Simulation summary

| formula | space group | system | method | remark | result | measured |
|---|---|---|---|---|---|---|
| Sn₂Ge₃C | P3m1, trigonal | - | r²SCAN | - | average volume per atom 22.5 Å³ per atom | - |
| SnPb₂CGe₂ | I4̄m2, tetragonal | - | HSE | - | N(E) within ~0.2 eV of EF 0.171 states/eV per atom | - |
| Cu₃AsTe₄ | I4̄2m, tetragonal | uniaxial strain ε = +2% along [100] | GGA-PBEsol | metallic, and in good metals electrons carry most of the heat; the lattice part leaves out scattering by electrons, so may be too high | softest optical mode frequency at q = 0 (negative if unstable) 52.87 1/cm; lattice thermal conductivity at 300 K, averaged over x, y and z 5.805 W/(m·K); in-plane (⊥ c) lattice thermal conductivity at 300 K 6.199 W/(m·K); lattice thermal conductivity in the c direction at 300 K 5.016 W/(m·K); average lattice thermal conductivity of the isotopically pure crystal at 300 K 5.899 W/(m·K) | unstrained Cu3AsTe4 (phase not stated): thermal conductivity 5.9 W/(m K) (300 K) |
| In₂SnGeSe₄ | P2/m, monoclinic | - | HSE | - | N(E) within ~0.2 eV of EF 0.374 states/eV per atom; shear modulus (VRH average) 20.86 GPa; Young's modulus (Voigt–Reuss–Hill average) 55.66 GPa; isotropic Poisson ratio (VRH) 0.334; polycrystalline longitudinal elastic wave velocity vl 3.693 km s⁻¹; aggregate shear-wave velocity VS 1.843 km s⁻¹ | - |
| RbCsZn₂As₂ | P3̄m1, trigonal | - | r²SCAN | - | direction-averaged hole mass mh (harmonic mean) 0.130 mₑ | - |
| Sr₃CaCl₈ | I4/mmm, tetragonal | - | HSE12s | - | softest optical mode frequency at q = 0 (negative if unstable) 31.62 1/cm | - |
| GaPO₂S₂ | P1, triclinic | - | GGA-PBEsol | - | calculated direct band gap 3.291 eV | - |
| In₅AlAs₆ | P4̄m2, tetragonal | - | PET-OMat-S (machine-learned potential) | - | softest optical mode frequency at q = 0 (negative if unstable) 39.38 1/cm; lattice thermal conductivity at 300 K, averaged over x, y and z 13.55 W/(m·K); in-plane (⊥ c) lattice thermal conductivity at 300 K 14.79 W/(m·K); lattice thermal conductivity in the c direction at 300 K 11.09 W/(m·K); average lattice thermal conductivity of the isotopically pure crystal at 300 K 13.57 W/(m·K) | - |
| Al₄AsSb₃ | Pmm2, orthorhombic | - | PET-OMat-S (machine-learned potential) | without LO-TO splitting | ω_max(Γ) 340 1/cm | - |
| MgZn2O3 | I-4m2 | -1% biaxial strain in the (001) plane | MS1 | - | calculated direct band gap 1.718 eV | MgZn2O3 (alloy, P63mc): band gap 3.99 eV (film, optical transmission) |
| TaMoSe₂Te₂ | P3m1, trigonal | (0001) biaxial strain, ε∥ = +1.6%, ε⊥ = 0 | BEEF-vdW | - | N(E) within ~0.2 eV of EF 0.509 states/eV per atom; E_strain 5.807 meV per atom; direction-averaged in-plane stress σip (positive for tension) 2.330 GPa | - |
| BeHgZn₂Te₄ | I4̄, tetragonal | - | PET-OMat-S (machine-learned potential) | - | E_form -0.35 eV per atom | - |